| crystal | symmetry | case | theory | result | measured |
|---|---|---|---|---|---|
| YPb3 | Pm-3m | - | DFT (r2SCAN) | ρ 10.28 g/cm^3; cohesive energy 3.51 eV per atom; DOS at EF 0.656 per eV per atom | - |
| monoclinic Na2SnTe4 | P2_1/c, No. 14 | - | DFT (r2SCAN) | ρ 4.38 g/cm^3; E_compound − E_competing phases 46 meV per atom; cohesive energy 2.63 eV per atom | - |
| ilmenite-type CuVO3 | R-3, No. 148 | - | hybrid DFT (HSE06) | computed direct band gap 1.48 eV | - |
| monoclinic Ni3Zn22 | C2/m, No. 12 | - | DFT (r2SCAN) | bulk elastic modulus 109 GPa | - |
| Ba3In2O6 | I4/mmm | light: lamp, lifetime: 1, gap: G0W0, bands: semilocal | G0W0@r²SCAN, with r²SCAN's spin-orbit correction | computed band-gap energy (Eg) in the PV cell 2.52 eV | band gap = 2.8 eV (tetragonal, powder) |
| Y3MgN | Imma | - | DFT (r2SCAN) | G-modulus 52 GPa; tensile modulus 125 GPa | - |
| tetragonal AcAgBi2 | P4/nmm, No. 129 | (113) slab | r²SCAN+rVV10 | surface energy γ 0.90 J/m^2 | - |
| trirutile Cr2WO6 | - | - | r²SCAN+U+rVV10 | largest local moment 2.39 μB; μ_0M_s 0.00 T; energy advantage of parallel spin alignment over the best alternative arrangement -11 meV per magnetic atom | ordered moment = 2.14 μB (for Cr, 4.2 K) |
| orthorhombic PaMnSi | Pnma, No. 62 | - | DFT (r2SCAN) | G-modulus 66 GPa; tensile modulus 163 GPa | - |
| tetragonal ZrFe5Si3 | P4/mmm, No. 123 | - | r²SCAN+DMFT at 600 K with a fixed double counting, paramagnetic | computed paramagnetic-phase band gap from dynamical mean-field theory 0.0 eV; maximum DMFT instantaneous local moment √⟨m_z²⟩ 2.19 μB | - |
| cubic V2SiO4 | Fd-3m, No. 227 | - | hybrid DFT (HSE06) | average volume per atom 9.9 Å3/atom | - |
| tetragonal ScHf4NbSi4 | P4/m, No. 83 | - | DFT (r2SCAN) | bulk elastic modulus 148 GPa | - |